Formula	Space group	System	experimental value	Functional	Remark	Result
rhombohedral CdAl4Sb4S	R3m	-	-	DFT (r2SCAN)	-	formation enthalpy -0.39 eV/atom
cubic Sc6Mg2O	Fm-3m	-	-	r2SCAN+rVV10	-	formation enthalpy -0.70 eV/atom
trigonal LiGeSbTe3	P3m1	-	-	r2SCAN+rVV10	-	mean atomic volume 27.6 Å^3/atom
CdFe2O4 spinel ferrite	-	-	-	r2SCAN+U+rVV10	-	shear modulus 50 GPa; modulus of elasticity 136 GPa
La2SiO5	P21/c	(10-1) surface	-	DFT (r2SCAN)	-	ionization energy 6.00 eV
Na4NpO5	I4/m	neutral O vacancy	-	r2SCAN+U	-	change in net magnetic moment per vacancy 0.00 μB
NaBiTe2	R-3m	-	-	HSE06+D3	-	mean atomic volume 30.2 Å^3/atom
double perovskite Ba2MnWO6	Fm-3m	(111) surface	-	DFT (r2SCAN)	on (111), with the saddle 0.68 eV below the gas	r²SCAN barrier height Eb for dissociative chemisorption of gaseous H2O 0.00 eV
monoclinic ZrSnO4	P2/c	(11-1) surface	-	band alignment in G0W0 (on r2SCAN's bands)	about 0.5 eV less on a face of like energy	G0W0 ionization potential 8.94 eV; one-shot GW electron affinity at the most stable facet 3.21 eV
calcite-type InBO3	R-3c	-	band gap 5.3 eV (calcite type, powder)	G0W0 with spin-orbit coupling	-	calculated band-gap energy 5.66 eV
hexagonal MoGe2	P6222	-	-	DFT (r2SCAN)	-	shear modulus 117 GPa; modulus of elasticity 288 GPa
triclinic Sr16Sc7GaW8O48	P-1	-	-	r2SCAN+U	-	ρ_calc 6.49 g/cm^3; formation energy with respect to competing phases 3 meV per atom
Co2RuSi2	Pmma	-	-	DFT (r2SCAN)	-	mean atomic volume 12.3 Å^3/atom
triclinic Ag16In15TaTe24Se8	P1	-	-	r2SCAN+rVV10	-	formation enthalpy -0.33 eV/atom
orthorhombic CaNi5Sb3	Cmcm	-	-	DFT (r2SCAN)	-	formation enthalpy -0.33 eV/atom
tetragonal CuBe2GaS4	I-4	-	-	hybrid DFT (HSE06)	-	formation enthalpy -0.95 eV/atom
Mg4CdTe5	I-4	-	-	r2SCAN+rVV10	-	ρ_calc 4.19 g/cm^3; formation energy with respect to competing phases 2 meV per atom; cohesive energy Ec 3.02 eV/atom
Ca3V5O12	Ia-3d	-	-	DFT (r2SCAN)	-	maximum magnetic moment on an individual atom 1.69 μB; saturation magnetization 0.34 T; ferromagnetic stabilization energy relative to the lowest competing magnetic order 23 meV per magnetic atom
tetragonal Hg2GeTe4	I-4	-	band gap 0.4 eV (polycrystal, Goldsmid-Sharp estimate from the measured Seebeck maximum)	hybrid DFT (HSE06)	-	calculated direct gap Eg^dir 0.80 eV; bandgap calculated with spin–orbit coupling (SOC) 0.50 eV
monoclinic LaGaTe2	P21/m	-	-	G0W0@r2SCAN (with r2SCAN's spin-orbit coupling added)	-	calculated minimum direct band gap (G0W0+SOC) 1.72 eV; calculated Eg,dir − Eg (G0W0+SOC) 0.07 eV
rhombohedral Fe4Ni	R-3m	-	Fe0.8Ni0.2 (alloy, ε (hcp), P63/mmc): bulk modulus 171.8 GPa (high-pressure phase, extrapolated to zero pressure, diamond-anvil XRD)	DFT (r2SCAN)	-	incompressibility 180 GPa
hexagonal Y4AlN3	P63/mmc	(0001) surface	-	r2SCAN+rVV10	-	specific surface energy 1.76 J/m^2
orthorhombic BaAg2Te2	Pnma	(011) surface	-	r2SCAN+rVV10	-	specific surface energy 0.57 J/m^2
rhombohedral PbTi(BO3)2	R-3	-	-	DFT (r2SCAN)	-	ρ_calc 5.42 g/cm^3; formation energy with respect to competing phases 5 meV per atom; cohesive energy Ec 6.25 eV/atom
rhombohedral ordered Cd0.5Zn0.5Se0.5S0.5	R3m	-	Cd0.5Zn0.5Se0.5S0.5 (wurtzite, P63mc): band gap 2.43 eV (film, 300 K, optical transmission)	HSE06+D3	-	calculated band-gap energy 1.71 eV
cubic Ba6ThO8	Fm-3m	-	-	hybrid DFT (HSE06)	-	calculated band-gap energy 4.09 eV
orthorhombic AgPtAsS2	Cmc21	(130) surface	-	DFT (r2SCAN)	on (130), C next to Pt, H to Pt and S	r²SCAN barrier height Eb for dissociative chemisorption of gaseous CH4 1.039 eV; r²SCAN barrier height ΔE‡ for dissociating adsorbed CH4 1.14 eV; energy of the CH4 dissociation transition state with the r2SCAN functional 1.04 eV
orthorhombic SrPdGa2	Cmcm	(130) surface	-	DFT (r2SCAN)	-	work function 3.45 eV
orthorhombic Ga2GeS	Pna21	-	-	DFT (r2SCAN)	-	net spin moment 0.00 μ_B/atom
monoclinic Co4Al5Si	C2/m	(20-1) surface	-	DFT (r2SCAN)	on (20−1), nearest to Co	r²SCAN barrier height Eb for dissociative chemisorption of gaseous H2 0.02 eV; H2 dissociated-state energy with the fragments next to each other (r2SCAN meta-GGA) -1.14 eV; energy of the H2 dissociation transition state with the r2SCAN functional 0.02 eV
Zn2(BO3)(OH)	P21	-	-	r2SCAN+rVV10	-	net spin moment 0.00 μ_B/atom
cubic Ba2ZnOsO6	Fm-3m	-	-	DFT (r2SCAN)	-	formation enthalpy -2.15 eV/atom